DFT results

Within DFT-LDA, BaAu$_2$Al$_2$ (space group P4/nmm) (at p = 0.5 GPa) is found to have a reflectance at 589 nm of 66.28 %, a refractive index at 589 nm of 1.872, an extinction coefficient at 589 nm of 3.736, a refractive index at 193 nm of 0.947 and an extinction coefficient at 193 nm of 1.640.

PbLa$_2$Nb$_2$O$_9$ (space group I4/mmm) was studied in DFT (PBEsol), where its volume equals 14 Å³ per atom.

Zr$_3$SnSe$_6$Te$_2$ (space group P1) (at p = 3 GPa) was studied in r2SCAN+D3(BJ), where its lattice constant a equals 6.612 Å, its lattice constant b equals 7.622 Å, its lattice constant c equals 7.535 Å, its density equals 6.018 g/cm³, its mean distance to the nearest neighbour equals 2.678 Å and its shortest distance from Se to its first shell of neighbours equals 2.605 Å.

Within DFT (PBEsol), ZrS (space group P4/nmm) (+2% [100] uniaxial strain) is found to have a density of states within about 0.2 eV of the Fermi level of 0.655 states/eV per atom, a mean Fermi velocity of 5.042 10⁵ m/s, an energy relative to the unstrained cell of 1.620 meV/atom and a uniaxial stress, positive in tension of 1.800 GPa.

ZrPo (space group P6$_3$/mmc) (under uniaxial strain of +1.5% in the [1$\bar{1}$00] direction, other dimensions fixed) was studied in r2SCAN+SOC (remark: doubtful), where its mean Fermi velocity equals 3.438 10⁵ m/s.

Within r2SCAN meta-GGA, Fe$_7$Co$_5$PtNi (space group P4mm) (at p = 10 GPa) is found to have a lattice constant a of 2.784 Å, a lattice constant c of 20.30 Å, a density of 9.911 g/cm³, a mean distance to the nearest neighbour of 2.428 Å, a shortest distance from Co to its first shell of neighbours of 2.401 Å and a longest distance from Co to its first shell of neighbours of 2.813 Å.

Within HSE06 hybrid DFT, Rh$_5$RuAl$_6$ (space group Cmmm) is found to have a bulk modulus of 221 GPa.

Within rev-vdW-DF2, NbPt$_2$S$_3$Se$_3$ (space group Cm) is found to have a density of states within about 0.2 eV of the Fermi level of 0.229 states/eV per atom.

Within r2SCAN+D3(BJ), CO$_2$ (space group P4$_2$/mnm) (at p = 4 GPa) is found to have an elastic constant C33 of 48.60 GPa, an elastic constant C44 of 19.66 GPa and a Poisson's ratio (Hill average) of 0.349. In experiments on CO2 (Pa-3) at ambient pressure, the Poisson's ratio is 0.26 (80 K).

Within AM05, Cr$_2$Fe (space group Cmcm) is found to have a density of states within about 0.2 eV of the Fermi level of 1.094 states/eV per atom, a spin polarisation near the Fermi level of 24.35 % and a largest spin moment on one atom of 1.675 μB.

Mo$_2$Co$_5$Ir (space group Amm2) was studied in MS-PBEl, where its magnetic moment equals 0.4 μB per atom.

Sr$_4$MgZnSb$_4$ (space group Cm) ((001) in-plane biaxial strain of +1.5%) was studied in DFT (PBEsol), where its electron effective mass equals 0.29 electron masses.

Within HSE06 hybrid DFT, V$_2$OH$_2$F$_2$ (space group C2/c) (+2.4% shear, axes [010] and [001]) is found to have a largest spin moment on one atom of 1.570 μB, an energy relative to the unstrained cell of 1.412 meV/atom and a shear stress of 1.706 GPa.

Within DFT-LDA, URhAl (space group P-62m) is found to have a magnetic moment of 0.5 μB per atom. Experimentally, it has a saturation moment per atom of 0.35 μB (single crystal, 2 K, SQUID magnetometry).

CuInSnTe$_4$ (space group Imma) was studied in MACE-MPA-0 (machine-learned potential), where its volume equals 31 Å³ per atom.

LuSe$_2$ (space group Pmmn) (-1.5% [100] uniaxial strain) was studied in BEEF-vdW, where its density of states within about 0.4 eV of the Fermi level equals 0.157 states/eV per atom.

Ba$_2$SiO$_4$ (space group P2$_1$/m) ((100) in-plane biaxial strain of -1.2%) was studied in HSE06 hybrid DFT, where its lattice constant a equals 5.903 Å, its lattice constant b equals 5.655 Å, its lattice constant c equals 7.685 Å, its density equals 4.877 g/cm³, its mean distance to the nearest neighbour equals 1.922 Å and its shortest distance from Si to its first shell of neighbours equals 1.631 Å. In experiments on unstrained Ba2SiO4 (Pnma), the density is 5.48 g/cm³ (Eu2+-activated phosphor).

Within rev-vdW-DF2, Sc$_3$SbSe$_2$Te$_4$ (space group Pm) is found to have a hole mass (harmonic mean over directions) of 0.684 m_e and a median energy of the optical transitions of 2.673 eV.

ZrSe$_2$O$_6$ (space group P$\bar{3}$m1) ((0001) in-plane biaxial strain of +3%) was studied in MACE-MPA-0+D3(BJ) (machine-learned potential), where its volume equals 16 Å³ per atom.

Within TM, V$_3$IrGaTe$_8$ (space group R3m) (remark: doubtful: it includes the strain energy of another functional's geometry) is found to have a formation energy of -0.3 eV per atom.

Within r2SCAN+D3(BJ), Al$_3$B$_5$N$_8$ (space group P$\bar{6}$m2) is found to have a lattice constant a of 2.776 Å, a lattice constant c of 27.53 Å, a density of 2.233 g/cm³, a mean distance to the nearest neighbour of 1.605 Å, a shortest distance from B to its first shell of neighbours of 1.603 Å and a longest distance from B to its first shell of neighbours of 1.603 Å.

Within HSE06 hybrid DFT, KAt (space group Fm$\bar{3}$m) is found to have a theoretical band gap of 3.9 eV.

Within r2SCAN+D3(BJ), TiN2O6F2 (space group P-3m1) is found to have a volume of 11 Å³ per atom.

ScTiMn2 (space group P4/mmm) was studied in r2SCAN+SOC (remark: doubtful), where its density of states within about 0.2 eV of the Fermi level equals 1.002 states/eV per atom, its largest spin moment on one atom equals 2.562 μB and its largest orbital moment on one atom, in size equals 0.010 μB.

Ta2TiSi3C6 (space group P3m1) (+2% biaxial strain in the (11-20) plane) was studied in HSE06 hybrid DFT, where its energy relative to the unstrained cell equals 12.55 meV/atom and its mean in-plane stress, positive in tension equals 8.437 GPa.

Sr$_2$MgO$_2$I$_2$ (space group C2/m) was studied in HSE06 hybrid DFT, where its theoretical smallest direct gap equals 4.781 eV.

NaHg$_2$LaP$_2$ (space group P$\bar{3}$m1) was studied in DFT (PBEsol), where its formation energy equals -0.4 eV per atom.

MnAlB (space group C2/m) was studied in HSE06 hybrid DFT, where its volume equals 10 Å³ per atom.

Pb3HfTi2O9 (space group Pm) was studied in DFT (PBEsol), where its volume equals 13 Å³ per atom.

Within DFT-LDA, Cd$_2$AlBiO$_6$ (space group R3) is found to have a theoretical smallest direct gap of 0.495 eV.

Within DFT (PBEsol), Hf3TiO8 (space group Pmmm) is found to have a volume of 10 Å³ per atom.

CrCl3 (space group Pm-3m) (on the lattice of MoCl3) was studied in DFT-LDA, where its magnetic moment equals 0.8 μB per atom. In experiments on unstrained CrCl3 (rhombohedral low-temperature phase, R-3), the saturation moment per atom is 0.75 μB (in a saturating field, 2 K, magnetization).